Simulation summary

r²SCAN+rVV10 gives a CdSnTe2(11-20) slab [R3m, No. 160] a surface formation energy of 0.37 J/m².

r2SCAN predicts that LaRu2P2 [I4/mmm, No. 139] has a net spin moment of 0.00 μB/atom.

r2SCAN gives CoNi3Ga4 [Im-3m, No. 229] an E_form of -0.32 eV per atom.

r²SCAN+rVV10 predicts that Cs2HfI4Br2 [C2/m, No. 12] has an E_compound − E_competing phases of 5 meV atom⁻¹.

r2SCAN gives an In3P6N13(02-21) slab [R3m, No. 160] a surface formation energy of 1.88 J/m².

r²SCAN+D4 predicts that beta-CuI [P-3m1, No. 164] has a V/N of 26.5 A^3/atom. Experiment gives CuI (F-43m) a volume of 27.74 Å³/atom (diffraction).

r2SCAN gives PbMgO3 [R-3, No. 148] a ρ of 7.61 g/cm3 and an E_coh per atom of 4.38 eV per atom.

HSE06 gives HfAl4C4 [P-3m1, No. 164] a theoretical E_gap of 0.00 eV.

HSE06 predicts that Ba3Hf2O6(O2) [C2/m, No. 12] has a V/N of 15.1 A^3/atom.

r²SCAN+rVV10 predicts that Mg2ZnBeTe4 [Pc] has a net spin moment of 0.00 μB/atom.

r2SCAN gives CsTiTa2S6 [P63/mcm, No. 193] a modulus of elasticity in shear of 17 GPa and an elastic modulus of 44 GPa.

r2SCAN predicts that TlHg2Nb3O10 [P3m1, No. 156] has a ρ of 7.83 g/cm3 and an E_coh per atom of 5.26 eV per atom.

r²SCANh predicts that Cu16B16OSe31 [P2, No. 3] has an E_form of -0.26 eV per atom.

r2SCAN gives a Ba23ZnSb8(BO3)8(10-11) slab [P3m1, No. 156] (remark: may be polar) a surface formation energy of 0.65 J/m².

HSE06 predicts that Bi3Ga5O12 [Ia-3d, No. 230] has a theoretical direct gap Eg^dir of 4.59 eV.

r²SCAN+rVV10 gives HgTe [Pmmn, No. 59] an E_form of -0.14 eV per atom. In experiments on HgTe (F-43m), the formation enthalpy is -33.9 kJ/mol (298 K).

r2SCAN predicts that ordered NiSn0.5Ge0.5 [Pmmn, No. 59] has a ρ of 8.37 g/cm3, an E_compound − E_competing phases of 14 meV atom⁻¹, an E_coh per atom of 4.33 eV per atom and a DOS(EF) of 0.46 per eV per atom.

r2SCAN predicts that a dilute solid solution of oxygen in MgSc4N4 [I4/m, No. 87] has an E_sol(O_N) of -6.81 eV, a solution energy of O on the N site at saturation of 0.20 eV and a volume change per O atom substituting for N of -1.0 Å3.

r2SCAN predicts that SbSiN [Pca21, No. 29] has a net spin moment of 0.00 μB/atom.

r2SCAN predicts that SrPbO3 [R-3, No. 148] has a net spin moment of 0.00 μB/atom.

r²SCAN+rVV10 gives a K4SnSe4(100) slab [P-43n, No. 218] a surface formation energy of 0.33 J/m².

r2SCAN predicts that the (010) surface of Zn2Ge3O8 [Cc] has a surface formation energy of 1.26 J/m².

r2SCAN gives SiTe2 [I-43m, No. 217] a ρ of 3.63 g/cm3, an E_compound − E_competing phases of 38 meV atom⁻¹ and an E_coh per atom of 3.14 eV per atom. In experiments on SiTe2 (CdI2 type, P-3m1), the density is 4.39 g/cm³ (pycnometry).

rev-vdW-DF2 predicts that Bi5Zr5Se16 [Cm] has a net spin moment of 0.00 μB/atom.

r2SCAN gives CoAl2 [Fm-3m, No. 225] a net spin moment of 0.00 μB/atom.

r2SCAN gives ScZr2NbN4 [I-4m2, No. 119] an E_form of -1.82 eV per atom.

HSE06 gives La12Cu11CoO36 [P-1, No. 2] a theoretical E_gap of 1.74 eV.

r2SCAN gives a Cs16Rb8La8H4OF42(112) slab [P1, No. 1] (remark: perhaps lowered by a distortion) a surface formation energy of 0.25 J/m².

r2SCAN gives a C14 ZrOs2(11-22) slab a surface formation energy of 2.84 J/m².

HSE06 predicts that KAu [P213, No. 198] has a theoretical E_gap of 1.75 eV.

r2SCAN gives a HoPd2Si(211) slab [Pnma, No. 62] an electron work function of 4.06 eV.

r2SCAN gives AlTi3SiN6 [P21/m] a bulk modulus B0 of 201 GPa.